We ran PBEsol on the (11-20) surface plane of CdSnTe3 (cadmium tin telluride) [R3m, No. 160] (film 8.8 angstroms in thickness) and found that its electron affinity is 4.03 eV.
We ran optB88-vdW on a neutral Ge-on-Si antisite in Ru4Ge3Si [R3] (32-atom cell, from the pure elements) (remark: doubtful: it includes the strain energy of another functional's geometry) and found that its defect formation energy is 0.81 eV.
When a two-dimensional structure of Bi2Te2Se [R-3m, No. 166] (2 ML) is calculated with HSE06@PBE, the calculated band gap is 0.74 eV. Experimentally, bulk Bi2Te2Se (tetradymite, rhombohedral, R-3m) has a band gap of 0.26 eV (powder, 300 K, diffuse reflectance FT-IR).
We ran r2SCAN on a neutral B vacancy in CaB3C3 [R3m] (28-atom cell) and found that its density of states within about 0.4 eV of the Fermi level is 0.177 states/eV per atom.
When LuAlGa2O6 (lutetium aluminum gallium oxide) [Cm, No. 8] is calculated with MACE-MPA-0 (machine-learned potential) (remark: doubtful), the bulk modulus is 137 GPa.
We ran SevenNet-l3i5 (machine-learned potential) on a neutral vacant Ca site in CaCuO2 (calcium copper oxide) [P4/mmm, No. 123] (32-atom cell, chemical potentials of the pure elements) and found that its defect formation energy is 6.73 eV.
When a Pt substitutional on Ni in Ni-Cu compound NiCu [P-6m2, No. 187] (site fraction 1/18) is calculated with PBE (remark: doubtful), the density of states within about 0.4 eV of the Fermi level is 0.954 states/eV per atom and the spin polarisation near the Fermi level is -9.93 %.
We ran optB88-vdW on a slab model of the (11-20) surface of Y-Ga compound YGa2 (thickness ≈ 8 Å, Si substituted for the outermost Ga) (remark: doubtful) and found that its density of states within about 0.2 eV of the Fermi level is 0.450 states/eV per atom.
We ran PBE on In3Al3P2Sb4 [Cm, No. 8] and found that its volume is 29.7 Å³ per atom.
We ran LDA on rock-salt GeTe(100) surface [Fm-3m, No. 225] (film 6.0 angstroms in thickness) and found that its mean distance to the nearest neighbour is 2.682 Å, its distance between the film's outermost nuclei is 3.037 Å and its shortest distance between two atoms is 2.682 Å.
When α-cristobalite-like CO2(001) surface (film 9.9 angstroms in thickness) is calculated with PBE, the surface energy is -0.73 J/m².
We ran PBEsol on the (100) surface plane of TiVO4 (titanium vanadium oxide) [Cmmm, No. 65] (film 6.4 angstroms in thickness) and found that its work function is 5.49 eV.